First-principles data

According to a search for surface states (r2SCAN+rVV10), Sr3Ca3Pb8S14 (Pm) (remark: may differ on a face or cut of like energy) has a calculated semilocal surface band gap of 2.05 eV.
At the r2SCAN+rVV10 level, Sr(NO3)2 (P21/m) (no spin) shows a density of 2.95 g/cm³ and a cohesive energy of 4.35 eV/atom. Experiment gives Sr(NO3)2 (cubic, Pa-3) a density of 2.989 g/cm³ (single crystal, 293 K).
According to r2SCAN+rVV10, HfGeSe₄ (P2₁/c) has a bulk modulus of 30 GPa.
According to r²SCAN, Co₂Zn (P2₁/m) has a density of 8.75 g/cm³, a cohesive energy of 3.60 eV/atom and a states at Fermi level of 0.647 per eV per atom.
According to r2SCAN+rVV10, SbI (C2/m) has a bulk modulus of 16 GPa.
At the r²SCAN level, Li6MgO4 (Fd-3m) shows a shear modulus of 63 GPa and a Young's modulus of 151 GPa.
According to r²SCAN, CdSn₃O₇ (P-1) has a shear modulus of 64 GPa and a Young's modulus of 170 GPa.
According to r²SCAN, tau1-Fe₃Al₃Si₂ has a largest atomic moment of 0.83 μB, a magnetisation of 0.00 T, a size of the spin polarisation at Fermi level of 0.00 % and a lead of parallel spins over the best other order of -16 meV per magnetic atom.
At the r²SCAN level, Ti₂Si (Fddd) shows a volume of 15.5 Å³/atom.
At the r²SCAN level, hexagonal V₂N shows a volume of 10.3 Å³/atom.
According to r²SCAN, CsNi20N4 (Cmmm) has a density of 6.93 g/cm³, an energy above competing phases of 80 meV/atom, a cohesive energy of 4.47 eV/atom and a states at Fermi level of 0.59 per eV per atom.
At the r²SCAN level, CsHf₆Ta₆Ge₃C₆Cl₆ (P-62m) shows a formation energy of -1.14 eV/atom.
According to HSE06, CuInHfSe3 (Cmcm) has a calculated band gap of 0.94 eV.
According to r2SCAN+rVV10, CsSc₃Te₅ (P2₁/m) has a density of 5.09 g/cm³, an energy above competing phases of 11 meV/atom and a cohesive energy of 4.37 eV/atom.
According to r²SCAN, LiScS₂ (R-3m) has a formation energy of -2.02 eV/atom.
At the r²SCAN level, the (110) Nd₁₁Ni₄In₉ surface (Cmmm) (spin-restricted) shows a work function of 3.10 eV.
According to r²SCAN, Hf₂Nb₂C₃As (P6₃/mmc) has a volume of 13.3 Å³/atom.
At the r2SCAN+U+rVV10 level, Cu₃O₄ (P-1) shows a volume of 11.9 Å³/atom.
According to r²SCAN, tetragonal inverse spinel Zn₂GeO₄ has a bulk modulus of 187 GPa. As measured, Zn2GeO4 (R-3) has a bulk modulus of 117.8 GPa (powder, 295 K, synchrotron X-ray diffraction in a diamond anvil cell).
According to the study of adsorption in HSE06 (starting from r2SCAN's structures), the (0001) SrCaZr₂O₆ surface (R-3) has an adsorption energy of F by HSE06 of 1.55 eV.
According to r²SCAN, YBiAl2O6 (Pmn21) has a net magnetic moment of 0.00 μB/atom.
According to HSE06, Bi2Ga4O9 (Pbam) has a calculated band gap of 4.32 eV. Experiment gives it a band gap of 2.75 eV (powder).
According to r2SCAN+rVV10, Ca₃Mg₂Se₅ (I-4) has a density of 3.97 g/cm³, an energy above competing phases of 30 meV/atom and a cohesive energy of 4.34 eV/atom.
At the r2SCAN+rVV10 level, CsRh₄Ge₃ (R-3m) shows a bulk modulus of 76 GPa.